Computed values

crystal; space group; case; method; remark; result; measured
rhombohedral AsCa₂I; #166; neutral I self-interstitial, 28-atom cell; DD-r2SCANH; doubtful; calculated width of the largest electronic gap close to E_F 1.649 eV; -
tetragonal AsCuLi₂S₄; #121; Cl substituting for S, 1 in 20; r2SCANh; -; "calculated width of the largest electronic gap close to E_F 0.846 eV; calculated energy separation between the highest filled and lowest empty states 0.846 eV; total spin moment m_s of the cell 1 μB; maximum spin magnetic moment on a single atom 0.163 μB"; -
TiSn4S2Se8; P3m1; -; DFT (r2SCAN); -; "calculated width of the largest electronic gap close to E_F 0.331 eV; calculated energy separation between the highest filled and lowest empty states 0.331 eV"; -
wolframite-type scandium niobate; #13; Ba substituting for Sc, 1 in 4; DFT (PBEsol); -; "calculated width of the largest electronic gap close to E_F 3.245 eV; calculated energy separation between the highest filled and lowest empty states 0.000 eV"; undoped ScNbO4 (monoclinic wolframite-type, P2/c): band gap 4.8 eV (powder, UV-vis diffuse reflectance)
rhombohedral Cu₃O₈P₂; #146; Ge substituting for P (site 2 of 2), 1 in 4; hybrid DFT (HSE06); not the ground state; "calculated width of the largest electronic gap close to E_F 1.627 eV; calculated energy separation between the highest filled and lowest empty states 1.030 eV; total spin moment m_s of the cell 3 μB; maximum spin magnetic moment on a single atom 0.746 μB"; -
MgAl2O4; Cmcm; Rh substituting for Al, 1 in 12; HISS; -; "calculated width of the largest electronic gap close to E_F 5.526 eV; calculated energy separation between the highest filled and lowest empty states 5.526 eV"; -
trigonal Al₂As₃Ga; #156; Ge substituting for As (next to 1 Al and 3 Ga), 1 in 12; r2SCAN+D3(BJ); -; "calculated width of the largest electronic gap close to E_F 1.248 eV; calculated energy separation between the highest filled and lowest empty states 0.000 eV"; -
ferroelectric lithium tantalate; #161; -; MN12-SX; -; "calculated width of the largest electronic gap close to E_F 5.637 eV; calculated energy separation between the highest filled and lowest empty states 5.637 eV"; band gap 4.5 eV (UV absorption edge)
wurtzite-stannite copper zinc germanium sulfide; -; As substituting for S (site 1 of 3), 1 in 16; r2SCAN+D3(BJ); -; "calculated width of the largest electronic gap close to E_F 0.731 eV; calculated energy separation between the highest filled and lowest empty states 0.000 eV"; undoped Cu2ZnGeS4 (orthorhombic, Pmn21): band gap 2.1 eV
cubic ClNaO₃; -; -; HISS; -; "calculated width of the largest electronic gap close to E_F 8.452 eV; calculated energy separation between the highest filled and lowest empty states 8.452 eV"; -
tetragonal CuGaMg₂S₄; #121; Se substituting for S, 1 in 16; HISS; -; "calculated width of the largest electronic gap close to E_F 3.603 eV; calculated energy separation between the highest filled and lowest empty states 3.603 eV"; -
tetragonal Bi₂O₂Se (bismuth oxyselenide); #139; -; hybrid DFT (HSE06); -; "calculated width of the largest electronic gap close to E_F 1.131 eV; calculated energy separation between the highest filled and lowest empty states 1.131 eV"; -
monoclinic LaNa₂SbTe₄; #10; -; LMBJ; -; "calculated width of the largest electronic gap close to E_F 1.253 eV; calculated energy separation between the highest filled and lowest empty states 1.253 eV"; -
delafossite CuO₂Sc; #166; Lu substituting for Sc, 1 in 7; hybrid DFT (HSE06); -; "calculated width of the largest electronic gap close to E_F 3.647 eV; calculated energy separation between the highest filled and lowest empty states 3.647 eV"; undoped CuO2Sc (3-layer polytype, R-3m): optical gap 3.88 eV (powder, UV-vis absorption spectra)
SnSb4Se7; P21/m; -; hybrid DFT (HSE06); -; "calculated width of the largest electronic gap close to E_F 0.704 eV; calculated energy separation between the highest filled and lowest empty states 0.704 eV"; -
trigonal MgPb₂S₂Se; #156; -; HSE12s; -; "calculated width of the largest electronic gap close to E_F 0.873 eV; calculated energy separation between the highest filled and lowest empty states 0.873 eV"; -
orthorhombic SSc₂Se₂; #71; As substituting for Se, 4.17% As; hybrid DFT (HSE06); -; calculated width of the largest electronic gap close to E_F 0.809 eV; -
double perovskite IrLa₂NaO₆; -; -; N12; -; "calculated width of the largest electronic gap close to E_F 2.020 eV; calculated energy separation between the highest filled and lowest empty states 0.000 eV"; -
orthorhombic InN₄Sc₂Y; #65; neutral missing In atom, 32-atom cell; hybrid DFT (HSE06); doubtful: the run may have ended in a false, metastable or unconverged electronic or spin state; "calculated width of the largest electronic gap close to E_F 0.800 eV; calculated energy separation between the highest filled and lowest empty states 0.000 eV; maximum spin magnetic moment on a single atom 0.498 μB"; -
monoclinic GeO₈SiSn₂; #10; -; SOGGA11; -; "calculated width of the largest electronic gap close to E_F 2.079 eV; calculated energy separation between the highest filled and lowest empty states 2.079 eV"; -
tetragonal MgSe₅Zn₄; #82; neutral Se self-interstitial, 30-atom cell; DD-PBE0; -; "calculated width of the largest electronic gap close to E_F 2.533 eV; calculated energy separation between the highest filled and lowest empty states 2.533 eV"; -
monoclinic Be₂La₂O₅; #15; neutral H interstitial defect, 36-atom cell; sX-LDA; -; "calculated width of the largest electronic gap close to E_F 4.933 eV; calculated energy separation between the highest filled and lowest empty states 0.574 eV; total spin moment m_s of the cell 1 μB; maximum spin magnetic moment on a single atom 0.223 μB"; -
orthorhombic CdO₄Zn₃; #31; -; DFT-LDA; -; "calculated width of the largest electronic gap close to E_F 0.437 eV; calculated energy separation between the highest filled and lowest empty states 0.437 eV"; CdO4Zn3 (alloy, P63mc): band gap 2.46 eV (film, near-band-edge luminescence)
tetragonal GeN₂Sr; #122; -; DFT (PBEsol); -; "calculated width of the largest electronic gap close to E_F 2.653 eV; calculated energy separation between the highest filled and lowest empty states 2.653 eV"; -